{"compound": "tetragonal Ba3GeO5", "space_group": "I4/mcm", "system": "+1.5% biaxial strain parallel to (001)", "method": "PBE", "energy relative to the unstrained cell [meV/atom]": 1.955, "mean in-plane stress, positive in tension [GPa]": 1.240}
{"compound": "tetragonal SrZrO3 (strontium zirconate)", "space_group": "I4/mcm", "system": "same cell size and shape as SrTiO3", "method": "PBE", "lowest optical phonon at the zone centre (negative if imaginary) [cm⁻¹]": -134.4}
{"compound": "trigonal YbMn2Sb2", "space_group": "P-3m1", "system": "-2% biaxial strain parallel to (0001)", "method": "PBEsol", "remark": "4f moments left out", "largest spin moment on one atom [μB]": 3.562, "energy relative to the unstrained cell [meV/atom]": 4.830, "mean in-plane stress, positive in tension [GPa]": -1.453, "observed": "unstrained YbMn2Sb2 (trigonal CaAl2Si2-type, P-3m1): ordered moment = 3.6 μB (for Mn, neutron diffraction)"}
{"compound": "tetragonal CaSc2ZrO6", "space_group": "I-42m", "method": "SevenNet-l3i5 (machine-learned potential)", "lowest optical phonon at the zone centre (negative if imaginary) [cm⁻¹]": -265.8}
{"compound": "Ce2NiSi3", "space_group": "P-6m2", "system": "-1.5% uniaxial strain along [11-20]", "method": "SevenNet-l3i5 (machine-learned potential)", "energy relative to the unstrained cell [meV/atom]": 1.361, "uniaxial stress, positive in tension [GPa]": -1.492}
{"compound": "monoclinic ordered WSe0.25S1.75", "space_group": "Cm", "system": "-1.6% biaxial strain parallel to (100)", "method": "PBE+D3(BJ)", "calculated smallest direct gap [eV]": 1.338}
{"compound": "monoclinic CuBr2 (copper(II) bromide)", "space_group": "C2/m", "system": "+0.8% biaxial strain parallel to (001)", "method": "r2SCAN+D3(BJ)", "density of states within about 0.2 eV of the Fermi level [states/eV per atom]": 0.699, "mean Fermi velocity [10⁵ m/s]": 3.346, "energy relative to the unstrained cell [meV/atom]": 0.563, "mean in-plane stress, positive in tension [GPa]": 0.515}
{"compound": "orthorhombic ZrNiSi2", "space_group": "Pmn21", "method": "PBE", "volume [Å³/atom]": 14.5}
{"compound": "hexagonal TaSiC2", "space_group": "P63mc", "method": "PBE", "remark": "doubtful", "lattice constant c [Å]": 11.07}
{"compound": "Mo3S4Te2", "system": "ultrathin sheet, +1.6% uniaxial strain along the shortest lattice vector", "method": "PBE0@PBE", "remark": "doubtful", "ionization energy [eV]": 5.40}
{"compound": "SnReSe4", "space_group": "P-6m2", "method": "LDA", "density of states within about 0.2 eV of the Fermi level [states/eV per atom]": 0.587}
{"compound": "GeAs2S2Te2", "space_group": "Imm2", "method": "r2SCAN", "volume [Å³/atom]": 26.6}
{"compound": "hexagonal TaP (tantalum phosphide)", "space_group": "P-6m2", "system": "same cell size and shape as MoP", "method": "PBE", "density of states within about 0.2 eV of the Fermi level [states/eV per atom]": 0.153, "mean Fermi velocity [10⁵ m/s]": 4.518, "shear modulus (Hill average) [GPa]": 150.1, "Young's modulus (Hill average) [GPa]": 384.7, "elastic constant C11 [GPa]": 379.7, "elastic constant C12 [GPa]": 193.7}
{"compound": "orthorhombic La3Si2N3O4", "space_group": "Immm", "system": "+0.75% biaxial strain parallel to (001)", "method": "PBE", "volume [Å³/atom]": 12.2}
{"compound": "tetragonal Sr2HfZrO6", "space_group": "P4/mmm", "method": "LAK", "mean electron effective mass [m_e]": 0.55}
{"compound": "orthorhombic In4AlP4As", "space_group": "Imm2", "method": "PBE+D3(BJ)", "remark": "doubtful: it includes the strain energy of another functional's geometry", "formation energy [eV/atom]": -0.26}
{"compound": "rhombohedral ordered AlP0.5As0.5", "space_group": "R3m", "method": "PBE", "formation energy [eV/atom]": -0.55}
{"compound": "trigonal WSSe", "space_group": "P3m1", "method": "GFN1-xTB (tight binding)", "energy relative to the P-6m2 order [meV/atom]": 14.71}
{"compound": "LaYO3", "space_group": "P3m1", "method": "PBE0@PBE", "calculated smallest direct gap [eV]": 6.997}
{"compound": "monoclinic Hf5C5O2", "space_group": "C2/m", "method": "r2SCAN", "remark": "doubtful: it includes the strain energy of another functional's geometry", "formation energy [eV/atom]": -1.45}
{"compound": "monoclinic Al6N5Sb", "space_group": "Cm", "method": "PBE", "calculated band gap [eV]": 0.00}
{"compound": "tetragonal Pb3SnHf2O9", "space_group": "P4/mmm", "system": "same cell size and shape as Pb3SnTi2O9", "method": "HSE06", "calculated smallest direct gap [eV]": 3.572}
{"compound": "tetragonal Ge2CO2", "space_group": "I-4m2", "system": "+1% biaxial strain parallel to (001)", "method": "PBE+D3", "energy relative to the unstrained cell [meV/atom]": 2.036, "mean in-plane stress, positive in tension [GPa]": 2.612}
{"compound": "B2 MgY", "space_group": "Pm-3m", "method": "r2SCAN", "density of states within about 0.2 eV of the Fermi level [states/eV per atom]": 1.108, "mean Fermi velocity [10⁵ m/s]": 3.475}
{"compound": "trigonal ScBAl2N4", "space_group": "P3m1", "method": "PET-OMAD-S (machine-learned potential)", "formation energy [eV/atom]": -1.17}
{"compound": "orthorhombic LaGe (lanthanum monogermanide)", "space_group": "Pnma", "system": "same cell size and shape as LaSi", "method": "WC", "density of states within about 0.2 eV of the Fermi level [states/eV per atom]": 0.836}
{"compound": "orthorhombic ErZrC4", "space_group": "Pmmm", "method": "PBEsol", "density of states within about 0.2 eV of the Fermi level [states/eV per atom]": 0.882, "spin polarisation near the Fermi level [%]": -77.26, "largest spin moment on one atom [μB]": 2.358}
{"compound": "perovskite lanthanum scandate", "method": "MACE-MPA-0 (machine-learned potential)", "lowest optical phonon at the zone centre (negative if imaginary) [cm⁻¹]": 88.72}
{"compound": "trigonal AuCu5I6", "space_group": "P3m1", "system": "-1% biaxial strain parallel to (11-20)", "method": "PBEsol", "volume [Å³/atom]": 27.4}
{"compound": "orthorhombic NaFeMnO4", "space_group": "Imma", "system": "[001] axis strained uniaxially by -0.75%", "method": "PBEsol", "net magnetic moment [μB/atom]": 0.27}
{"compound": "2H-tungsten diselenide", "space_group": "P63/mmc", "method": "r2SCAN", "hole mass (harmonic mean over directions) [m_e]": 0.775, "observed": "WSe2 (1H monolayer, P63/mmc): hole mass = 0.4 m_e (monolayer, doped, scanning SET compressibility)"}
{"compound": "orthorhombic GaAl2P3", "space_group": "C222", "method": "PBEsol", "remark": "doubtful", "mean electron effective mass [m_e]": 0.34}